First-principles data

PBEsol gives Mn4GaC2As (P-6m2) (spins ferromagnetic) a volume of 10.8 Å³/atom.
LAK gives NiAuPd3Ga (P-6m2) a density of states within about 0.2 eV of the Fermi level of 0.430 states/eV per atom.
HISS gives CeSi2 (I4_1/amd) (on the lattice of PuSi2) a calculated band gap of 0.00 eV. Experimentally, unstrained CeSi2 (ThSi2 type, I41/amd) has a band gap of 0 eV (a metal, no gap).
HISS predicts that C17Fe5NiO16 (P-1) has a calculated smallest direct gap of 2.742 eV.
r²SCAN predicts that YGeNO2 (I2_12_12_1) has an energy of formation of -2.05 eV/atom.
LDA gives Pt2Ga (P6_3/mmc) a density of states within about 0.2 eV of the Fermi level of 0.320 states/eV per atom.
PBEsol predicts that Cu2CdSiO2Te2 (C2) has a volume of 18.8 Å³/atom.
PBEsol predicts that Y4Hf2As5P (Cm) has a volume of 21.7 Å³/atom.
r²SCAN+D3(BJ) predicts that Hf4SnS9Se (P3m1) (at 8 GPa) has a mean electron mass of 0.49 m_e.
r²SCAN predicts that BaLaPSe (R3m) has a mean electron mass of 0.38 m_e.
r²SCAN predicts that GeSn6C (R3m) (at 4 GPa) has a density of states within about 0.2 eV of the Fermi level of 0.299 states/eV per atom.
rVV10 gives C12H4I4O2S4 (P-1) (at 8 GPa) a volume of 13.4 Å³/atom. In experiments on C12H4I4O2S4 (P-1) at ambient pressure, the volume is 17.76 Å³/atom (300 K, diffraction).